How well do first-principles methods describe CaCr2O4 (Pmmn)?

Volume. Experiment gives 11.79 Å³/atom (diffraction). Calculations give 11.7 Å³/atom with r²SCAN+U and 11.49 Å³/atom with r²SCAN+rVV10.

Curie-Weiss temperature. Measurements give -564 K (from a Curie–Weiss fit, on a single crystal). Calculations give -304 K with r2SCAN.